First-principles data

Within PBEsol, BaMnAu2 (P4/mmm) is found to have a DOS within ~0.2 eV of E$_F$ of 0.666 states/eV per atom, an average band velocity magnitude at E$_F$ of 4.815 10⁵ m/s, a degree of spin polarisation around E$_F$ of -42.47 % and a largest atomic spin magnetic moment of 3.871 Bohr magnetons.
wurtzite InAs (P63mc) was studied in PBE+D4 (remark: doubtful), where its elastic stiffness constant C$_{44}$ equals 19.53 GPa, its Voigt-Reuss-Hill Poisson ratio ν$_{VRH}$ equals 0.320, its calculated Vickers hardness (empirical relation) equals 3.340 GPa, its speed of sound (longitudinal, polycrystalline) equals 3.891 km s⁻¹, its speed of sound (shear waves, polycrystal) equals 2.002 km s⁻¹ and its θ$_D$ from the mean sound velocity equals 218.4 K. When InAs (F-43m) is measured, the Poisson's ratio is 0.3, the longitudinal speed of sound is 4.35 km/s and the transverse speed of sound is 2.35 km/s. When InAs (sphalerite, F-43m) is measured, the Debye temperature is 249 K (0 K). When InAs (zinc blende, F-43m) is measured, the microindentation hardness is 330 kgf/mm² (20 g load, PMT-3 microhardness tester).
trigonal TaWSSe$_3$ (P3m1) (biaxially strained by -3.6% in the (11-20) plane, cell otherwise fixed) was studied in r2SCAN+rVV10, where its DOS within ~0.2 eV of E$_F$ equals 0.397 states/eV per atom.
Within PBE, orthorhombic HfCoP (Pnma) is found to have a net magnetic moment μ of 0.0 Bohr magnetons per atom.
Within r2SCAN, trigonal ordered Al$_{0.5}$Ga$_{0.5}$N (P3m1) (biaxial ε$_∥$ = -1%, (11-20) plane) is found to have a lowest Γ-point phonon frequency excluding acoustic modes (imaginary reported as negative) of 190.3 cm⁻¹.
Within LDA, orthorhombic SrCaSbI (Pmmm) (remark: doubtful) is found to have a G$_{VRH}$ of 20.95 GPa, a polycrystalline Young's modulus (Hill) of 52.71 GPa, a Voigt-Reuss-Hill Poisson ratio ν$_{VRH}$ of 0.258, a speed of sound (longitudinal, polycrystalline) of 3.690 km s⁻¹, a speed of sound (shear waves, polycrystal) of 2.108 km s⁻¹ and a θ$_D$ from the mean sound velocity of 217.1 K.
Within LDA, hexagonal MoSSe (P-6m2) is found to have a hole effective mass (harmonic mean over directions) of 0.800 mₑ.
NbN (I41md) was studied in SevenNet-0 (machine-learned potential), where its volume equals 11 A^3/atom. Experiment gives NbN (Fm-3m) a volume of 10.57 Å³/atom (diffraction).